Computed values

| crystal | symmetry | case | method | remark | result | lab value |
|---|---|---|---|---|---|---|
| ScTaS2 | P-3m1 | +4.5% biaxial strain in the (11-20) plane | DFT-PBE | - | lattice parameter a 3.400 Å; unit-cell edge length c 7.168 Å; crystallographic density D_x 6.986 g/cm^3; mean nearest-neighbour (NN) spacing 2.604 Å; d_min(Ta–first shell) 2.582 Å; d_max from Ta to its first coordination shell 2.602 Å | - |
| AlIr4Ti | No. 216 | - | DFT-PBEsol | - | formation energy per atom -0.2 eV per atom | - |
| C3NbTa2 | No. 71 | - | DFT (LDA) | - | density of states within about 0.2 eV of the Fermi energy 0.320 states/eV per atom | - |
| CoMnNi2 | No. 47 | (001) plane strained biaxially by -0.8% | DFT-PBEsol | not the ground state | lattice parameter a 2.450 Å; b-axis length 3.510 Å; unit-cell edge length c 4.962 Å; crystallographic density D_x 8.999 g/cm^3; mean nearest-neighbour (NN) spacing 2.439 Å; d_min(Ni–first shell) 2.428 Å | - |
| B3Ga3N5P | No. 156 | - | r²SCAN+rVV10 | - | lattice parameter a 2.785 Å; unit-cell edge length c 17.52 Å; crystallographic density D_x 4.837 g/cm^3; mean nearest-neighbour (NN) spacing 1.709 Å | - |
| KC | I41/acd | - | DFT-PBEsol | - | cell volume per atom 26 Å3/atom | volume 26.00 Å³/atom (diffraction) |
| SiGe | P3m1 | - | GW (G0W0@PBE) | - | calculated bandgap energy 0.9 eV | Si0.5Ge0.5 (alloy, amorphous): optical gap 1.43 eV (film, hydrogenated a-Si,Ge:H, about 50 at.% Ge, magnetron sputtered, Tauc plot) |
| N2STi2 | No. 36 | under 4 GPa | DFT-PBEsol | - | cell volume per atom 16 Å3/atom | - |